First-principles data

Task: estimate the DFT-PBE result for CsRbCd2F6 (Fm-3m) (remark: doubtful).
Answer: hole mass (harmonic mean over directions) 1.014 m_e

Task: estimate the PET-OMAD-S (machine-learned potential) result for Nb6BC3 (Amm2).
Answer: transverse speed of sound in a polycrystal 4.086 km/s and elastic Debye temperature 593.0 K

Task: estimate the DFT-PBE result for IrCo2NiAl4 (Pmmm).
Answer: density of states within about 0.4 eV of the Fermi level 0.451 states/eV per atom, spin polarisation near the Fermi level 8.31 % and largest spin moment on one atom 0.332 μB

Task: estimate the DFT-r2SCAN result for Ni substituting for Fe in bcc Fe (Im-3m) (1 in 32) (remark: doubtful: it includes the strain energy of another functional's geometry).
Answer: substitution energy -0.6 eV

Task: estimate the DFT-PBE result for the (0001) face of Fe2O3 (R-3c) (6.6 Å slab).
Answer: net magnetic moment 0.9 μB per atom

Q: What does DFT-PBE give for the P(N) defect (site 1 of 6) in GaAl2N3 (Cm) (sublattice concentration 1/18)?
A: The calculated widest gap near the Fermi level is 2.265 eV and the calculated gap between filled and empty levels is 2.265 eV.
In the lab, GaAl2N3 (alloy, P63mc) shows a band gap of 4.87 eV (film, optical transmittance and reflectance).

Q: What does rSCAN give for SrPt5 (P6/mmm)?
A: The density of states within about 0.4 eV of the Fermi level is 0.656 states/eV per atom.

Q: What does PBEsol+D3(BJ) give for a neutral Mg-on-Ge antisite (site 2 of 2) in MgZnGe2O6 (R3) (40-atom cell, from the pure elements) (remark: doubtful: it includes the strain energy of another functional's geometry)?
A: The formation energy is 2.1 eV.

Q: What does DFT (LDA) give for Sr substituting for K in KNaH2 (P4/mmm) (10% Sr)?
A: The calculated widest gap near the Fermi level is 1.978 eV and the calculated gap between filled and empty levels is 0.000 eV.

Task: estimate the DFT-PBE result for Ga substituting for Ge in SiGeO4 (Cmmm) (1 in 4).
Answer: lattice constant a 6.129 Å, lattice constant b 6.256 Å, lattice constant c 2.809 Å, mean distance from the doped site to its 6 nearest neighbours 1.956 Å and change in volume per atom 1.242 %

Task: estimate the DFT-PBEsol result for BaSn3 (P63/mmc).
Answer: lattice constant a 7.217 Å and lattice constant c 5.388 Å
Experimentally, it has a = 7.242, c = 5.487 Å (hexagonal, single crystal, 300 K, single-crystal X-ray diffraction).

Q: What does vdW-DF2 give for Li4PH (I41/a)?
A: The mean electron effective mass is 0.40 electron masses.

Q: What does DFT-PBE give for a neutral O interstitial in Zr3O (P6322) (24-atom cell, O-rich)?
A: The formation energy is -5.3 eV.

Q: What does DFT-PBEsol give for Hf4C3N (R-3m)?
A: The density of states within about 0.4 eV of the Fermi level is 0.155 states/eV per atom.

Task: estimate the DFT-PBE result for the V(Zn)^{×} defect (site 4 of 6) in Zn6S5Se (P3m1) (36-atom supercell, referenced to the pure elements).
Answer: formation energy 4.1 eV

Task: estimate the DFT-PBE result for the P(C) defect (next to 2 Nb and 4 Ta) in ordered Ta0.5Nb0.5C (Pmm2) (sublattice concentration 1/16).
Answer: density of states within about 0.4 eV of the Fermi level 0.689 states/eV per atom

Task: estimate the WC result for the (0 0 1) face of B20 RuGe (12.0 Å slab).
Answer: work function 4.6 eV

Task: estimate the DFT-PBEsol result for the (11-20) face of PtCoO2 (R-3m) (7.0 Å slab).
Answer: net magnetic moment 0.2 μB per atom

Q: What does DFT (LDA) give for YScAlInN4 (Pmm2)?
A: The mean electronic relative permittivity is 8.548 and the long-wavelength refractive index (mean over directions) is 2.924.

Task: estimate the WC result for HfTiN (Cmmm).
Answer: density of states within about 0.4 eV of the Fermi level 0.473 states/eV per atom

Q: What does DFT-PBEsol give for the (11-20) face of SrLa (P-6m2) (7.7 Å slab)?
A: The density of states within about 0.2 eV of the Fermi level is 1.875 states/eV per atom.

Q: What does DFT-PBEsol give for the Hf(Ti) defect in TiWO5 (Pmc21) (sublattice concentration 1/4)?
A: The calculated widest gap near the Fermi level is 2.370 eV and the calculated gap between filled and empty levels is 2.370 eV.

Q: What does DFT (LDA) give for the (11-20) face of ordered Cd0.5Hg0.5S0.5Se0.5 (P3m1) (4.2 Å slab)?
A: The calculated band gap is 1.7 eV.

Task: estimate the DFT-PBEsol result for the (11-20) face of HfNb2VC4 (R3m) (6.3 Å slab) (remark: doubtful: it includes the strain energy of another functional's geometry).
Answer: surface energy 3.4 J/m²